{"formula": "ordered Ta1.5Nb0.5O5", "sg": "Pm", "case": "(001) plane strained biaxially by +2%", "xc": "PBEsol", "strain energy [meV per atom]": 9.520, "avg. in-plane stress (+ = tension) [GPa]": 5.612}
{"formula": "Mo6PbS8", "sg": "R-3", "experiment": "volume = 18.63 Å³/atom (diffraction)", "xc": "PET-OMat-S (machine-learned potential)", "atomic volume [Å³ per atom]": 19}
{"formula": "ZrTe2", "case": "ultrathin sheet", "xc": "MS2", "WF [eV]": 5.0}
{"formula": "ordered Mg0.5Cd0.25Zn0.25O", "sg": "Pm", "xc": "PBEsol", "remark": "doubtful", "average high-frequency dielectric constant": 4.179, "isotropically averaged refractive index n(λ → ∞)": 2.044}
{"formula": "Ag2ZnSnTe4", "sg": "I-42m", "xc": "MACE-MPA-0 (machine-learned potential)", "modulus of rigidity (Hill average) [GPa]": 10.53, "Young's modulus E in the Hill approximation [GPa]": 28.75, "single-crystal elastic constant C11 [GPa]": 41.61, "single-crystal elastic constant C12 [GPa]": 31.47, "single-crystal elastic constant C13 [GPa]": 31.63, "single-crystal elastic constant C33 [GPa]": 47.81}
{"formula": "quartz (SiO2)", "sg": "P3121", "case": "(11-20) plane strained biaxially by +1%", "xc": "BKS (force field)", "strain energy [meV per atom]": 0.877, "avg. in-plane stress (+ = tension) [GPa]": 1.083}
{"formula": "Al3P2As", "sg": "Imm2", "case": "-0.75% uniaxial deformation along [001]", "xc": "GW (G0W0 from PBE)", "calculated energy band gap [eV]": 2.2}
{"formula": "Lu2Ge2O5", "sg": "P-3m1", "case": "pressure: 4.5 GPa", "xc": "PBE", "remark": "doubtful", "unit-cell parameter c [Å]": 12.46, "ρ [g cm⁻³]": 7.791, "change in cell volume [%]": -10.51}
{"formula": "NiSi2", "sg": "Fm-3m", "xc": "PET-OMat-S (machine-learned potential)", "remark": "without LO-TO splitting", "highest-frequency Γ mode without LO–TO splitting [cm^-1]": 300}
{"formula": "La2ScVO6", "sg": "P4/mmm", "case": "cell parameters taken from La2ScAlO6", "xc": "PBEsol", "density of states within about 0.2 eV of the Fermi energy [states/eV per atom]": 0.298, "spin polarization P close to the Fermi level [%]": 75.41, "maximum atom-resolved spin moment [μB]": 1.386}
{"formula": "AgCuCl2", "sg": "P4/mmm", "xc": "PBE", "formation energy [eV/atom]": -0.3}
{"formula": "NaCl-type SnTe", "case": "+2.4% uniaxial deformation along [110]", "xc": "vdW-DF-cx", "strain energy [meV per atom]": 2.213, "uniaxial tensile stress (negative in compression) [GPa]": 1.016}
{"formula": "2H-WSSe", "experiment": "WSSe (P3m1): highest zone-centre phonon = 422 cm⁻¹ (film, 1 layer, 10 K, Raman)", "xc": "rev-vdW-DF2", "remark": "without LO-TO splitting", "highest-frequency Γ mode without LO–TO splitting [cm^-1]": 409}
{"formula": "WMo2CrN4", "sg": "P3m1", "xc": "PET-OMat-S (machine-learned potential)", "single-crystal elastic constant C44 [GPa]": 177.8}
{"formula": "Si2GeSn", "sg": "Pmm2", "case": "+2% uniaxial strain along [001]", "xc": "PBE0", "calculated energy band gap [eV]": 1.2}
{"formula": "InGa3Sb4", "sg": "R3m", "case": "at 8 GPa", "xc": "PBE", "min. optical phonon freq. at Γ (imag. as negative) [cm^-1]": 14.15}
{"formula": "CoCuAl6", "sg": "P-6m2", "case": "pressure: 2.5 GPa", "xc": "LAK", "calculated energy band gap [eV]": 0.0}
{"formula": "WReS2Se2", "sg": "P3m1", "xc": "vdW-DF-C09", "density of states within about 0.2 eV of the Fermi energy [states/eV per atom]": 0.500}
{"formula": "ordered Al1.5Ga0.5O3", "sg": "R-3", "case": "(0001) plane strained biaxially by -2%", "xc": "PBEsol", "a [Å]": 4.734, "unit-cell parameter c [Å]": 26.60, "ρ [g cm⁻³]": 4.761, "mean distance to the closest neighbouring atom [Å]": 1.848, "shortest bond length from Al to its first coordination sphere [Å]": 1.831, "longest Al bond length in the first coordination shell [Å]": 1.973}
{"formula": "stannite-type Cu2CdSnSe4", "case": "(001) plane strained biaxially by -1.6%", "experiment": "unstrained Cu2CdSnSe4 (I-42m): volume = 24.26 Å³/atom (diffraction)", "xc": "PET-OMAD-S (machine-learned potential)", "atomic volume [Å³ per atom]": 24}
{"formula": "InBPSb", "sg": "R3m", "xc": "MACE-MPA-0 (machine-learned potential)", "atomic volume [Å³ per atom]": 22}
{"formula": "B3 AlSb", "case": "+3% biaxial strain parallel to (001), zero out-of-plane strain", "experiment": "unstrained AlSb (zincblende, F-43m): smallest direct gap = 2.3 eV (295 K, critical point E0, electroreflectance)", "xc": "GW (G0W0 from LDA)", "calculated minimum vertical band gap [eV]": 1.571}
{"formula": "TiGe", "sg": "P63mc", "case": "cell parameters taken from SnGe", "xc": "PBE", "min. optical phonon freq. at Γ (imag. as negative) [cm^-1]": 56.57}
{"formula": "CuPt-type In0.5Ga0.5As", "xc": "LDA", "atomic volume [Å³ per atom]": 25}